Simulation summary

At the rMS-RPBEl level, tetragonal ThSiSe (I4/mmm) shows a calculated band gap of 0.00 eV.
According to DFT-HSE06, cubic Pd3In (Pm-3m) ((111) biaxial strain, ε = +1.5%) has a calculated band gap of 0.00 eV.
According to DFT-HSE06, monoclinic Mg2Cd2Hg2TeS5 (C2) (+1.5% strain applied along the [010] axis) has a calculated band gap of 1.58 eV.
According to PBEsol+DMFT, Sr2K2NiO2S2 (I4/mmm) (on the lattice of Sr2K2NiO2Se2) has a calculated band gap of 2.04 eV.
At the DFT-HSE06 level, rhombohedral ordered Sc0.5In0.5N (R-3m) ((0001) biaxial strain, ε = +0.75%) shows a calculated band gap of 2.23 eV.
According to DFT-HSE06, hexagonal ZrGa2 (P6/mmm) (+4.5% [0001]/[11-20] shear strain) has a calculated band gap of 0.00 eV.
According to DFT-HSE06, Cs2KLa3TeSe5 (Cm) has a calculated band gap of 2.83 eV.
At the DFT-r2SCAN level, Mg4ZnCu3 (P4/mmm) shows a calculated band gap of 0.00 eV.
At the DSH level, tetragonal B2AsSb (P-4m2) shows a calculated band gap of 1.38 eV.
At the vdW-DF3-opt2 level, trigonal Zr3S3Se2Te (P3m1) shows a calculated band gap of 0.00 eV.
According to DFT-PBEsol, InYO2 (R-3m) has a calculated band gap of 0.00 eV.
At the DFT-HSE06 level, tetragonal PoGa2S4 (I4/m) ((001) biaxial strain, ε = +3.6%) shows a calculated band gap of 2.61 eV.
At the HSE12s+SOC level, monoclinic Ti3MoGe2 (P2/m) shows a calculated band gap of 0.00 eV.
According to HISS+SOC, Pd7Hg (Fm-3m) has a calculated band gap of 0.00 eV.
At the DSH level, scheelite-type BaWO4 (I41/a) (-3% biaxial strain in the (001) plane, other dimensions held) shows a calculated band gap of 8.04 eV.
According to MS2, rock salt zinc telluride (Fm-3m) has a calculated band gap of 0.00 eV. As measured, ZnTe (F-43m) has a band gap of 2.26 eV.
At the DD-r2SCANH level, layered hexagonal MgMoN2 ((10-10) biaxial strain, ε = +1.5%) shows a calculated band gap of 1.29 eV.
At the DD-r2SCANH level, elpasolite cesium lithium yttrium chloride (Fm-3m) shows a calculated band gap of 8.22 eV. In the lab, it shows a band gap of 7.5 eV (estimate from optical spectroscopy).
According to HLE17, monoclinic Na4SiCN4 (C2/m) has a calculated band gap of 1.86 eV.
According to DFT-HSE06, cubic Ba2ZnSeO6 (Fm-3m) ((001) biaxial strain, ε = -1.2%) has a calculated band gap of 1.43 eV.
According to DFT-HSE06, rhombohedral HgCd3S3Se (R3m) has a calculated band gap of 1.18 eV.
According to DFT-PBEsol, trigonal LaCuS2 (P3m1) (under 1 GPa pressure) has a calculated band gap of 1.45 eV.
According to DFT-r2SCAN, monoclinic Cd2Zn4S2TeSe3 (C2) has a calculated band gap of 1.41 eV.
According to DFT-HSE06, rhombohedral GaAl4AsSb4 (R3m) has a calculated band gap of 0.38 eV.
At the DFT-HSE06 level, Cu2Sb-type MnAlGe (P4/nmm) (at 15 GPa) shows a calculated band gap of 0.00 eV. In experiments on MnAlGe (P4/nmm) at ambient pressure, the band gap is 0 eV (metallic, no gap).
At the WC level, tetragonal Ni2CuSn (I4/mmm) ((001) biaxial strain, ε = +1%) shows a calculated band gap of 0.00 eV.
At the DFT-HSE06 level, monoclinic BaHfAs2O8 (C2/m) shows a calculated band gap of 6.09 eV.
At the DFT-r2SCAN level, orthorhombic Pd3Sn (Pmmn) shows a calculated band gap of 0.00 eV.
According to DSH, ZrSiC2 (P3m1) (at 10 GPa) has a calculated band gap of 1.27 eV.
At the DFT-HSE06 level, orthorhombic HgBe3S2Se2 (Pmm2) ((001) biaxial strain, ε = +1.6%) shows a calculated band gap of 2.46 eV.
According to GW (G₀W₀@HSE06), orthorhombic InAlPAs (Pmm2) (-1.5% strain applied along the [001] axis) has a calculated band gap of 1.92 eV.
According to HSE12s, tetragonal Pd2Ni4ZnCd5 (I4/mmm) has a calculated band gap of 0.00 eV.